First-principles data

Formula, Space group, Case, observed, Method, Remark, Result
Cs2Cd2F4BrCl, I4mm, on the lattice of Rb2Cd2F4BrCl, -, DFT (r2SCAN), -, mean distance to the nearest neighbour 2.401 Å; mean distance from the Cs site to its 4 nearest neighbours 2.902 Å
Al2SbAs, P4/mmm, -, -, HSE03, -, volume 21 Å³ per atom
Al3GaPSb3, Pm, -, -, DFT-PBEsol, -, mean electron effective mass 0.15 electron masses
MgCu4Tl, F-43m, -, -, DFT-PBEsol, -, volume 14 Å³ per atom
Au3RbTe2, P-3m1, -, -, mBEEF, doubtful: it relaxed to a cell whose proportions differ from the given one's by over 8%, hole mass (harmonic mean over directions) 0.914 m_e
SiGe3O8, P-4, -1.2% biaxial strain in the (001) plane, -, DFT-PBEsol, -, "energy relative to the unstrained cell 0.490 meV/atom; mean in-plane stress, positive in tension -0.415 GPa"
NiB, Cmcm, +2.25% shear strain between [100] and [010], -, DFT-PBEsol, without LO-TO splitting, highest zone-center phonon frequency 789 cm⁻¹
half-Heusler PtHfGe, F-43m, biaxially strained by +0.8% in the (111) plane, -, DFT-PBEsol, -, volume 19 Å³ per atom
wolframite-type NbScO4, P2/c, uniaxial [001] strain of +2%, "unstrained NbScO4 (monoclinic wolframite-type, P2/c): band gap = 4.8 eV (powder, UV-vis diffuse reflectance)", AK13, -, computed smallest direct gap 3.733 eV
HfLi2P2, P-3m1, -, -, hybrid DFT (HSE06), without LO-TO splitting, highest zone-center phonon frequency 432 cm⁻¹
Y2ScP, R-3m, -, -, DFT-PBEsol, -, formation energy -0.6 eV per atom
ZrCo2Ge2, I4/mmm, biaxially strained by -1.6% in the (110) plane, -, PET-OMat-S (machine-learned potential), -, "energy relative to the unstrained cell 7.413 meV/atom; mean in-plane stress, positive in tension -5.081 GPa"